Simulation summary

At the PET-MAD-S 1.6 (machine-learned potential) level, tungsten phosphide (WP2) [C2/m] shows a volume of 14.7 Å³ per atom. In experiments on WP2 (C2/m), the volume is 14.60 Å³/atom (diffraction).